Calculated properties

crystal, symmetry, case, functional, remark, result, expt.
ScGeSbTe4, I-4m2, +1.5% biaxial strain in the (001) plane, PBE, -, volume per atom 31.9 Å3/atom, -
Pb3S2Se, P-3m1, "+1.6% biaxial strain in the (0001) plane, other dimensions held", LDA, -, E(ε) − E(0) 5.195 meV atom⁻¹; average in-plane stress (σxx + σyy)/2 (tensile > 0) 2.046 GPa, -
lutetium monosulfide (LuS), F-43m, -, r2SCAN+D3(BJ), -, E_f -1.80 eV/atom, "LuS (Fm-3m): formation enthalpy = -416.6 kJ/mol, or -2.159 eV/atom (powder, 298 K, Knudsen effusion mass spectrometry with Gibbs-Duhem integration)"
BaNiO3-type barium zirconium selenide, -, -, PBEsol, doubtful: it includes the strain energy of another functional's geometry, E_f -1.61 eV/atom, -
TiCrC2, P4/mmm, -, r2SCAN+rVV10, doubtful, volume per atom 9.2 Å3/atom, -
gallium monosulfide (GaS), -, two-dimensional crystal, r²SCAN, -, wavenumber of the lowest-lying optical phonon at the Brillouin zone centre (negative if imaginary) 72.91 cm⁻¹, -
Ti5Ga4, P63/mcm, -0.8% biaxial strain in the (0001) plane, r²SCAN, -, strain perpendicular to the (0001) plane 0.455 %, -
IrCo2Al, P4/mmm, -, r²SCAN, -, calculated Eg 0.00 eV, -
ordered Al1.75In0.25NP, Cm, -, PBE, -, average electron effective mass 0.22 m0, -
Pb2CdCl6, P3m1, -, rev-vdW-DF2, -, average electron effective mass 0.58 m0, -
inverse perovskite Ca3PbO, -, -, SevenNet-0 (machine-learned potential), -, volume per atom 23.3 Å3/atom, volume = 22.77 Å³/atom (diffraction)
ordered In0.5Al0.5N, R3m, "+1.6% uniaxial strain along [0001], other dimensions held", PET-OMAD-S (machine-learned potential), -, E(ε) − E(0) 3.386 meV atom⁻¹; uniaxial stress σ (positive in tension) 5.226 GPa, -
Zr3Ta3Al2C4, P3m1, -, r²SCAN, -, E_f -0.78 eV/atom, -
AlGa2N3, Cmc2_1, +3.6% uniaxial strain along [010], PBEsol, -, wavenumber of the lowest-lying optical phonon at the Brillouin zone centre (negative if imaginary) 150.8 cm⁻¹; average high-frequency dielectric constant 5.420; directionally averaged long-wavelength refractive index 2.328, -
ordered Cd0.5Zn0.5As2, F222, -, PET-OMat-S (machine-learned potential), -, E_f -0.06 eV/atom, -
chromium orthoniobate (CrNbO4), Cmmm, -, r²SCAN, -, maximum local spin moment 2.677 μB, -